formula; space group; case; method; remark; calculated VBM–CBM gap [eV]; lab value
tetragonal InSc2AlN4; P-4m2, #115; under biaxial strain of +0.75% in the (001) plane; r²SCAN0; doubtful: the k-points may have missed a band edge, or a crossing of bands; 3.97; -
trigonal InB2N3; P3m1, #156; under uniaxial strain of -1.2% in the [0001] direction; HSEsol; -; 0.98; -
Nb2CS2; -; two-dimensional crystal, uniaxial strain of +1% parallel to the shortest primitive vector; PBEsol; -; 0.00; -
rhombohedral ScAlO3; R3c, #161; -; LDA; -; 4.73; -
Na2CO3; P63/mmc; +1.5% biaxial strain in the (0001) plane; HSE06@PBE; -; 4.95; -
cubic In2Ge2O7; Fd-3m, #227; [111] axis strained by +2.4%, remaining dimensions unchanged; HSE06@PBE; -; 2.41; unstrained In2Ge2O7 (C2/m): band gap = 4.43 eV
cubic K3Bi; Fm-3m, #225; P = 2 GPa; GW (G0W0@PBE); -; 1.32; -
tetragonal BaSrZrSnO6; I-4, #82; -; HSE06@PBE; -; 5.60; -
orthorhombic MnNiP; Pnma, #62; -; LAK; -; 0.00; -
InAu3O2; Pmma; +2.25% uniaxial strain along [001]; PBEsol; -; 0.00; -
tetragonal Ga5P4As; I-4m2, #119; -; PBE; -; 1.24; GaP0.8As0.2 (alloy, F-43m): band gap = 2.06 eV (polycrystal, indirect, photovoltaic and luminescence)
α-cristobalite SiO2; P41212; -; HSE06@PBE; -; 7.33; SiO2 (quartz, P3121): band gap = 9.0 eV (approximate)
tetragonal RuIn3; P42/mnm, #136; -; PBEsol; -; 0.17; -
tetragonal LiGaO2; P41212, #92; in the LiAlO2 lattice; mBJ; -; 5.69; unstrained LiGaO2 (Pna21): band gap = 5.6 eV (powder, optical band gap)
Y2Al3BN6; P3m1; -; vdW-DF2; -; 2.04; -
cuprite (Cu2O); -; -; HSEsol; -; 2.04; band gap = 2.1 eV (cuprite)